With HSE06, we obtain for Ag2CdGeTe3Se [Cm, monoclinic] a calculated E_g^dir of 0.63 eV.

Experiment gives SnO (P4/nmm) a band gap of 0.7 eV. With HSE06 with spin-orbit coupling, we obtain for tin monoxide [Cmcm, orthorhombic] a calculated band gap E_g of 1.75 eV.